[DFT-r2SCAN] monoclinic ScRhIr2Au2 (C2/m): formation energy = -0.41 eV/atom
[DFT-r2SCAN] monoclinic Cs2Hg3C22 (P2/m): density = 4.90 g/cm³, energy above competing phases = 28 meV/atom, cohesive energy = 6.35 eV/atom, states at Fermi level = 0.18 per eV per atom
[DFT-r2SCAN] rhombohedral Y6ScMg22 (R3m): shear modulus = 21 GPa, Young's modulus = 54 GPa
[DFT-r2SCAN] monoclinic Ca36N11HTe18 (C2): calculated band gap with spin-orbit coupling = 0.62 eV
[DFT-r2SCAN] orthorhombic aluminum orthoborate (Pnma), H interstitial defect (H_i): binding energy of one added H atom = -2.78 eV, volume that one added H atom takes up = 1.7 Å³, change of the cell's net moment with one H atom added = 1 μB
[DFT-r2SCAN] tetragonal KPt2Zn4 (P4/mmm): formation energy = -0.23 eV/atom
[vdW-DF-cx] CsNdTe2 (R-3m): volume = 40.2 Å³/atom; vs measured: volume = 40.78 Å³/atom (diffraction)
[HSEsol] CrVO4-type indium vanadate: calculated band gap = 4.88 eV
[r2SCAN+U] cubic CeV2O7 (Pa-3): net magnetic moment = 0.00 μB/atom
[DFT-r2SCAN] monoclinic Sc2Zr2GeS8 (C2/m): volume = 22.8 Å³/atom
[HSE06 with spin-orbit coupling] hexagonal W3MoSe8 (P-6m2): excess of the least direct gap over the band gap by HSE06 with spin-orbit coupling = 0.03 eV, narrowing of HSE06's band gap by spin-orbit coupling = 0.09 eV
[r2SCAN+U] CdMnTeO6 (P312): formation energy = -1.53 eV/atom
[DFT-r2SCAN] cubic Ac2Hf2O7 (Fd-3m), (1 1 1)-oriented surface (remark: may be polar): surface energy = 1.47 J/m2
[evGW0] monoclinic Zn3PCl2F (Pm): calculated band gap = 2.99 eV
[DFT-r2SCAN] tetragonal Sr2Hf7C7O2 (I4/mmm): shear modulus = 110 GPa, Young's modulus = 261 GPa
[DFT-r2SCAN] rhombohedral CoNi2Cu4 (R-3m): density = 9.25 g/cm³, energy above competing phases = 26 meV/atom, cohesive energy = 4.21 eV/atom, states at Fermi level = 0.62 per eV per atom